First-principles data

| Compound | Symmetry | Case | Functional | Result | experiment |
|---|---|---|---|---|---|
| CaInAlSe4 | I-4 | (100)-plane biaxial strain: -1% | DFT (r2SCAN) | hole effective mass (harmonic mean over directions) 1.176 m0; energy difference ΔE with respect to the unstrained lattice 0.822 meV atom⁻¹; mean in-plane stress (negative in compression) -0.417 GPa | - |
| MoCu3Se4 | P-43m | - | DFT (r2SCAN) | average volume per atom 22.0 Å3/atom | - |
| Mn2Ga3 | P-3m1 | (0001)-plane biaxial strain: -2.4% | DFT-PBEsol | strain along the (0001) plane normal 0.844 % | - |
| FeSn2 | I4/mcm | -2.4% biaxial strain in the (001) plane | DFT-PBEsol | lattice parameter along the a axis 6.280 angstrom; c 5.326 angstrom; mass density 9.274 g/cm^3; mean nearest-neighbor separation 2.688 angstrom; minimum first-shell coordination distance d_min of Sn 2.701 angstrom; longest center-to-vertex distance in the Sn coordination polyhedron 3.362 angstrom | unstrained FeSn2 (CuAl2 type, I4/mcm): a = 6.5, c = 5.31 Å (X-ray diffraction) |
| Zr2W2N3 | C2/m | - | DFT (r2SCAN) | average volume per atom 12.4 Å3/atom | - |
| monoclinic Y2O3 | C2/m | - | DFT (LDA) | calculated E_g (direct) 4.104 eV | Y2O3 (Ia-3): optical gap 5.61 eV (polycrystal, Tauc analysis of the UV absorption edge) |
| body-centered cubic Ag | - | - | DFT (r2SCAN) | average volume per atom 17.5 Å3/atom | Ag (Fm-3m): volume 16.87 Å³/atom (diffraction) |
| TiSn2Se3S3 | R3 | - | rev-vdW-DF2 | average volume per atom 23.8 Å3/atom | - |
| Ta6PtAl | Pm-3 | - | DFT-PBEsol | enthalpy of formation -0.29 eV atom⁻¹ | - |
| FeAlPb | I4mm | - | MS1 | enthalpy of formation 0.26 eV atom⁻¹ | - |
| Na2YLaO4 | P2/m | - | OFR2 | hole effective mass (harmonic mean over directions) 1.354 m0 | - |
| Mg6CuGa2 | P-62m | - | DFT-PBEsol | C33 64.47 GPa; C44 26.28 GPa; VRH Poisson's ratio 0.274; longitudinal sound velocity v_l (polycrystalline) 5.076 km s⁻¹; v_t (polycrystal) 2.832 km s⁻¹; θ_D from elastic constants 352.7 K | - |
| Co3Pd4Ni | Pmm2 | ε_[010] = -1%, uniaxial | DFT-PBEsol | lattice parameter along the a axis 2.661 angstrom; cell parameter along the b axis 4.188 angstrom; c 9.081 angstrom; mass density 10.85 g/cm^3; mean nearest-neighbor separation 2.560 angstrom; minimum first-shell coordination distance d_min of Pd 2.558 angstrom | - |
| Mg2GeO4 | I-42d | - | MACE-MPA-0 (machine-learned potential) | shear modulus (VRH average) 39.39 GPa; Young's modulus (Voigt–Reuss–Hill average) 103.9 GPa; C11 123.6 GPa; C12 84.99 GPa; C13 76.51 GPa; C33 135.3 GPa | Mg2GeO4 (spinel, Fd-3m): shear modulus 110 GPa (single crystal, 298 K) |
| CaCoAs2 | P4/nmm | at a pressure of 6 GPa | DFT-PBEsol | average volume per atom 16.9 Å3/atom | - |
| WAlO4 | P-421m | - | N12 | density of electronic states g(E) within roughly 0.4 eV on either side of the Fermi level 0.600 states/eV per atom | - |